Simulation summary

BLYP gives ZrCo7 (space group P-6m2, no. 187) a density of electronic states g(E) within roughly 0.2 eV on either side of the Fermi level of 1.134 states/eV per atom, a spin polarisation of the electronic states near the Fermi level of -56.91 % and a largest on-site spin moment of 1.448 Bohr magnetons.

r2SCAN+D3(BJ) gives Cd3Hg5O8 (space group P1, no. 1) a longest center-to-vertex distance in the Cd coordination polyhedron of 2.475 Å.

r2SCAN+D3(BJ) predicts that C18H8N4S2 (space group C2/m, no. 12) has an average electron effective mass of 1.73 m0.

rMS-RPBEl gives Pd6Ge2Si (space group P-62m, no. 189) an atomic volume of 15 Å^3/atom.

HSE06 gives Mg2CdZnTe4 (space group I-42m, no. 121) (+1% biaxial strain parallel to (001)) an atomic volume of 33 Å^3/atom.

PET-MAD-S 1.6 (machine-learned potential) gives dibismuth triselenide (space group P31c, no. 159) (-1% biaxial strain parallel to (10-10)) an atomic volume of 31 Å^3/atom. In experiments on unstrained Bi2Se3 (R-3m), the volume is 28.38 Å³/atom (diffraction).

WC gives MgSe2 (space group R-3m, no. 166) a density of electronic states g(E) within roughly 0.2 eV on either side of the Fermi level of 0.122 states/eV per atom.

PBEsol predicts that lanthanum monosilicate (space group C2/c, no. 15) (+3% biaxial strain parallel to (001)) has an average electron effective mass of 0.68 m0.

LDA gives TiPdPb (space group F-43m, no. 216) an elastic tensor component C44 of 51.05 GPa, an isotropic Poisson ratio (VRH) of 0.350, a polycrystalline longitudinal elastic wave velocity v_l of 4.329 km/s, a transverse sound velocity v_t of the polycrystalline aggregate of 2.079 km/s and a Debye temperature derived from elastic moduli of 258.5 K.

LDA predicts that C6H21AlN3P (space group Cc) has an average electron effective mass of 4.87 m0.

vdW-DF2 gives HgMoF6 (space group R-3m, no. 166) a computed band-gap energy of 0.4 eV.

PET-OMAD-S (machine-learned potential) predicts that La4AgAuPb4 (space group Cm, no. 8) (remark: without LO-TO splitting) has a highest Γ-point phonon frequency of 132 cm-1.

r2SCAN gives CuRuTa2 (space group P4/mmm, no. 123) an atomic volume of 15 Å^3/atom.

PBEsol+DMFT predicts that Fe2NiZnC (space group P4/mmm, no. 123) has a highest long-lived on-site d-electron moment in the paramagnetic (PM) phase of 1.124 Bohr magnetons, a max. d-shell μ_inst of 1.975 Bohr magnetons and a quasiparticle mass enhancement of 2.769.

r2SCAN+rVV10 gives MgCdPb2O4 (space group Pmm2, no. 25) an average electron effective mass of 0.65 m0.

HSE06 predicts that LiNbSe3 (space group R-3, no. 148) has a computed band-gap energy of 1.2 eV.

r2SCAN+D3(BJ) predicts that antimony selenide bromide (space group P6_3mc, no. 186) (using the SbSeCl cell parameters) has an elastic tensor component C33 of 53.41 GPa, an elastic tensor component C44 of 18.97 GPa and an isotropic Poisson ratio (VRH) of 0.300.

optPBE-vdW predicts that Np2Rh2Sn (space group P4/mbm, no. 127) has an atomic volume of 21 Å^3/atom.

PBEsol gives YZnAsO (space group P4/nmm) an atomic volume of 17 Å^3/atom.

HSE06 gives PbSnTe2 (space group P4/mmm, no. 123) a computed band-gap energy of 0.3 eV.

HSE06+D3 predicts that ruthenium tetraoxide (space group I-42m, no. 121) has a computed direct gap E_g,dir of 4.013 eV, a Voigt–Reuss–Hill shear modulus of 5.70 GPa, an E_VRH of 14.09 GPa, an elastic tensor component C11 of 18.72 GPa, an elastic tensor component C12 of 0.61 GPa and an elastic tensor component C13 of 6.40 GPa.

PBEsol predicts that BaCuF6 (space group R-3m, no. 166) has a ΔH_f of -2.2 eV per atom.

r2SCAN+D3(BJ) gives CdZn6Se7 (space group R3m) (+0.75% biaxial strain in the (0001) plane) an average electron effective mass of 0.12 m0.

LDA predicts that Sc2MnTiO6 (space group R3, no. 146) (remark: doubtful) has a m_h* (harmonic average over directions) of 3.673 m0.

HSE06 predicts that La2Cu2ZnCd (space group P-3m1, no. 164) has a computed band-gap energy of 0.0 eV.

r2SCAN+rVV10 gives Mn2IrRh2PtAl2 (space group P-4m2, no. 115) (P-4m2-ordered, unlike-pair fraction 33%) a magnetic moment of 1.1 Bohr magnetons per atom.

HSE06 predicts that ZrNiSi3 (space group P2/m, no. 10) has a computed band-gap energy of 0.0 eV.

r2SCAN gives PbWF6 (space group I4/m, no. 87) a ρ of 5.136 g cm⁻³, an average nearest-neighbor distance of 2.023 Å, a cell parameter a of 6.078 Å, a c lattice constant of 8.841 Å and a ⟨d_NN⟩ (W site, 6-fold coordination) of 1.962 Å.

HSE06 gives silver gallium disulfide (space group P3m1, no. 156) an elastic tensor component C33 of 175.6 GPa, an elastic tensor component C44 of 17.17 GPa, an isotropic Poisson ratio (VRH) of 0.404, a polycrystalline longitudinal elastic wave velocity v_l of 4.353 km/s, a transverse sound velocity v_t of the polycrystalline aggregate of 1.744 km/s and a Debye temperature derived from elastic moduli of 220.6 K. Measurements on AgGaS2 (I-42d) find a Poisson's ratio of 0.37 and a Debye temperature of 255 K (single crystal).

r2SCAN+D3(BJ) gives carbon ditelluride (space group R-3c, no. 167) a ΔH_f of 1.1 eV per atom.

r2SCAN+D3(BJ) gives C16H4F6P2Te2 (space group P-1, no. 2) a computed direct gap E_g,dir of 1.294 eV.

rev-vdW-DF2 gives manganese disulphide (space group Fmm2, no. 42) a magnetic moment of 0.3 Bohr magnetons per atom.